Ag1 F5 Li4 (C2/m, #12), (001) in-plane biaxial strain of +1.5% | PET-MAD-S 1.6+D3(BJ) (machine-learned potential) | V/N 10 Å^3/atom
CoZnTe2 (P3m1), -1.5% biaxial strain in the (11-20) plane | MACE-MPA-0 (machine-learned potential) | V/N 26 Å^3/atom
Ag1 I2 In1 (I4/mcm, #140), (110) in-plane biaxial strain of +1% | r2SCAN meta-GGA | V/N 34 Å^3/atom
Cu2NI (I-4m2), at 4 GPa | PET-OMAD-S (machine-learned potential) | V/N 18 Å^3/atom
Mg2 O6 Si1 Ti1 (R3, #146), ε_[0001] = -2.4%, uniaxial | MACE-MPA-0 (machine-learned potential) | V/N 10 Å^3/atom
barium indium tantalate (Fm-3m, #225) | MACE-MPA-0 (machine-learned potential) | V/N 15 Å^3/atom
27R-SiC (R3m), +3.6% uniaxial strain along [1-100] | Tersoff (force field) | V/N 10 Å^3/atom [expt.: unstrained SiC (27-layer polytype, R3m): volume = 10.34 Å³/atom (diffraction)]
Fe1 Na4 O3 (Cc, #9), ε_[001] = +1%, uniaxial | DFT (PBEsol) | V/N 15 Å^3/atom [expt.: unstrained Fe1 Na4 O3 (Cc): volume = 14.99 Å³/atom (diffraction)]
cubic LaFeO3 (Pm-3m), at 7.5 GPa | PBEsol+U (remark: doubtful) | V/N 11 Å^3/atom [expt.: LaFeO3 (Pnma) at ambient pressure: volume = 12.10 Å³/atom (50 K, diffraction)]
Hg2 Pb1 Se2 Te1 (Immm, #71) | PET-MAD-S 1.6 (machine-learned potential) | V/N 28 Å^3/atom
zirconia (Pbcn, #60) | MACE-MPA-0 (machine-learned potential) | V/N 13 Å^3/atom [expt.: ZrO2 (P21/c): volume = 11.70 Å³/atom (diffraction)]
Bi2 Ge1 S2 Te2 (Imm2, #44) | PET-OMat-S (machine-learned potential) | V/N 34 Å^3/atom